Simulation summary

| compound | symmetry | case | theory | result | experimental value |
|---|---|---|---|---|---|
| orthorhombic Bi2CdSr2 | Cmc21 | - | HSE06 | volume 35.8 Å³ per atom | - |
| cubic Tl2MoNaF6 | Fm-3m | under biaxial strain of -1% in the (111) plane | HSE06 | lattice constant a 8.684 Å; density 6.510 g/cm³; mean distance to the nearest neighbour 2.275 Å; shortest distance from Na to its first shell of neighbours 2.291 Å; longest distance from Na to its first shell of neighbours 2.291 Å; strain normal to the (111) plane 1.014 % | unstrained Tl2MoNaF6 (Fm-3m): a = 8.64 Å (powder, X-ray diffraction); unstrained Tl2MoNaF6 (elpasolite, Fm-3m): density 6.45 g/cm³ (powder) |
| cubic Au7Ni | Fm-3m | - | HSE06 | formation energy 0.08 eV per atom | - |
| Y2SiMoO8 | I-4 | +2.4% biaxial strain in the (001) plane, other dimensions held | TASK | calculated band gap 2.73 eV | - |